Calculated properties

* orthorhombic BiSeCl (Pnma, no. 62): r2SCAN+rVV10 crystal density 6.42 g/cm³, decomposition energy (negative if stable) 8 meV per atom, atomization energy per atom 3.00 eV per atom
* La12Ni2Pb3 (I4/mmm): r²SCAN mean atomic volume 32.1 Å3/atom
* orthorhombic K₃Sc₂Bi₃ intermetallic (Pmmn, no. 59): HSE theoretical smallest valence-to-conduction band separation at the same k-point 1.31 eV
* K3FeF6 (R-3): r2SCAN+U (remark: the magnetic order is undecided) largest local moment 4.10 Bohr magnetons, Js 0.35 T, ferromagnetic stabilization energy relative to the lowest competing magnetic order 0.0 meV per magnetic atom
* LiBaPO4 (P63): r²SCAN crystal density 4.03 g/cm³, decomposition energy (negative if stable) 8 meV per atom, atomization energy per atom 5.55 eV per atom
* Mn2Co2Zn (P4/m): r²SCAN total magnetic moment per atom 1.91 μ_B/atom
* monoclinic palladium gold chloride (PdAu₂Cl₄) (C2/m, no. 12): r2SCAN+rVV10 theoretical band-gap energy 1.19 eV
* monoclinic NaGeNbO₅ (C2/c, no. 15): r²SCAN compression modulus 87 GPa
* rhombohedral potassium scandium oxide (KScO₂) (R3̄m, no. 166): r²SCAN ΔE for K₂O(s) release 1.41 eV per formula unit
* LiCoP3O9 (P1): r2SCAN+U (remark: the magnetic order is undecided) total magnetic moment per atom 0.21 μ_B/atom
* Eu3Pd4Si4 (Immm): r²SCAN largest local moment 6.74 Bohr magnetons, Js 0.00 T, Fermi-level spin polarization magnitude 0.0 %, ferromagnetic stabilization energy relative to the lowest competing magnetic order -4 meV per magnetic atom
* hexagonal manganese tungsten oxide (MnWO₄) (P6₃mc, no. 186): GGA-PBE enthalpy of formation -1.97 eV per atom [measured: MnWO4 (P2/c): formation enthalpy = -1306 kJ/mol (298 K)]
* rhombohedral scandium magnesium manganese germanide (ScMgMn₆Ge₅) (R3m, no. 160): r²SCAN total magnetic moment per atom 0.00 μ_B/atom
* hexagonal manganese boride (MnB₂) (P6/mmm, no. 191), spin-restricted: r²SCAN compression modulus 291 GPa [measured: MnB2 (P6/mmm): bulk modulus = 169.9 GPa (powder, X-ray diffraction in a diamond anvil cell)]
* monoclinic barium chromium selenide (BaCr₅Se₈) (C2/m, no. 12): GGA-PBE enthalpy of formation -0.71 eV per atom
* orthorhombic silver magnesium aluminum sulfide (AgMg₂AlS₄) (Pmn2₁, no. 31): HSE theoretical band-gap energy 3.83 eV